First-principles data

Formula, Space group, Method, Remark, Bulk modulus K [GPa], experimental value
B2 ZrRu, -, DFT (PBE), -, 189, -
WTi3Si4, Pmm2, PET-MAD-S 1.6 (machine-learned potential), -, 148, -
Ni, -, DFT (PBE), doubtful, 197, bulk modulus 186 GPa (fcc)
LaYMn2O6, P-3m1, SevenNet-l3i5 (machine-learned potential), -, 144, -
CSi3, R3m, SevenNet-0 (machine-learned potential), -, 105, -
HgMgSeTe, R3m, MACE-MPA-0 (machine-learned potential), -, 37, -
Sc2O2Se, I-4m2, DFT-LDA, -, 132, -
GdMn2Sb2, P-3m1, MACE-MPA-0 (machine-learned potential), -, 48, -
Sr2CaO3, P-3m1, rigid-ion Morse (force field), -, 88, -
B4AlSb5, Imm2, PET-OMAD-S (machine-learned potential), -, 86, -
MgZn3HfO6, R3m, SevenNet-l3i5 (machine-learned potential), -, 135, -
In3PAs2, Imm2, r²SCAN+D3(BJ), -, 63, -
ThHf2O6, C2/m, DFT (PBEsol), -, 144, -
MnFe2Ni3, C2/m, MEAM (force field), -, 174, -
K2Pb2PSb, P3m1, DFT (PBE), -, 19, -
SnGe, P63mc, rev-vdW-DF2, -, 44, -
MoSTe, P63mc, vdW-DF, -, 35, -
PbGe3, P3m1, SevenNet-l3i5 (machine-learned potential), -, 50, -
Ag3Cu3Sn2, Amm2, PET-OMat-S (machine-learned potential), -, 85, -
Cd5Zn3Te8, Cm, PET-MAD-S 1.6 (machine-learned potential), -, 41, -
HgCdS2, P3m1, DFT-LDA, -, 79, -
Al3As2Sb, P3m1, PET-OMat-S (machine-learned potential), -, 59, -
hexagonal CdSe, -, SevenNet-0+D3(BJ) (machine-learned potential), -, 51, bulk modulus 53 GPa (wurtzite)
Fe2Co2Pd, R3m, EAM (force field), -, 149, -
zinc-blende SnC, F-43m, PET-OMat-S (machine-learned potential), -, 119, -
KEuPd5Zn5, Cmm2, PET-OMat-S (machine-learned potential), -, 78, -
Zn2C, Pnnm, PET-MAD-S 1.6 (machine-learned potential), -, 132, -
Cu2InGaO4, C2/m, DFT (PBEsol), -, 149, -
KNa2AgO2, I4mm, PBEsol+D4, -, 42, -
In6PAs5, P3m1, PET-OMAD-S (machine-learned potential), -, 55, -
akimotoite (MgSiO3), R-3, rigid-ion Morse (force field), -, 190, "bulk modulus 212 GPa (ilmenite, Brillouin scattering)"
ω-Ti, -, rev-vdW-DF2, -, 118, bulk modulus 138 GPa (ω)